First-principles data

Al2Se3 (R3, #146) by DFT (PBEsol) (remark: doubtful) => mean electronic relative permittivity 6.561, long-wavelength refractive index (mean over directions) 2.561
Zr4CN3 (Cmmm, #65) by DFT (PBEsol) => volume 12.1 Å³ per atom
Sc2TaVO8 (I-4), -3% biaxial strain in the (001) plane by r2SCAN meta-GGA => strain normal to the (001) plane 2.528 %
cuprite Cu2O, +0.8% biaxial strain in the (001) plane by GW (G0W0@PBE) => computed smallest direct gap 1.158 eV; vs lab value: unstrained Cu2O (Pn-3m): band gap = 2.2 eV (direct)
CdMg3F8 (Cmmm, #65), +3% uniaxial strain along [100] by DFT (PBEsol) => volume 12.3 Å³ per atom
wurtzite LiBr by DFT (PBE) => elastic constant C33 30.26 GPa, elastic constant C44 6.68 GPa, Poisson's ratio (Hill average) 0.340, longitudinal speed of sound in a polycrystal 3.198 km/s, transverse speed of sound in a polycrystal 1.576 km/s, elastic Debye temperature 178.6 K; vs lab value: LiBr (Fm-3m): transverse speed of sound = 2.07 km/s (at 298 K), Debye temperature = 244 K (300 K, from elastic constants, elastic origin inferred); LiBr (rock salt, Fm-3m): Poisson's ratio = 0.253 (295 K, Hill average of single-crystal elastic constants, ultrasonic pulse), longitudinal speed of sound = 3.613 km/s (300 K, Hill average of single-crystal elastic constants, ultrasonic pulse)
HfO2 (P42/nmc) by SevenNet-l3i5 (machine-learned potential) => elastic constant C44 8.12 GPa, Poisson's ratio (Hill average) 0.371; vs lab value: HfO2 (phase not stated): Poisson's ratio = 0.25 (bulk value)
HfTi7Si8 (Pm), -1.6% uniaxial strain along [100] by PET-MAD-S 1.6 (machine-learned potential) => energy relative to the unstrained cell 3.331 meV/atom, uniaxial stress, positive in tension -4.433 GPa
In4Ga4P5As3 (Cm), Cm order with 50% unlike pairs by HSE06@PBE => computed smallest direct gap 0.953 eV
TaRbO3 (Amm2, #38) by DFT-LDA => lowest optical phonon at the zone centre (negative if imaginary) 42.08 cm⁻¹
ZrNb2N3 (P-3m1) by DFT (PBE) => volume 11.2 Å³ per atom
Ni3PtGe2Si2 (Pm, #6), +1.5% biaxial strain in the (001) plane, other dimensions held by r2SCAN meta-GGA => density of states within about 0.2 eV of the Fermi level 0.290 states/eV per atom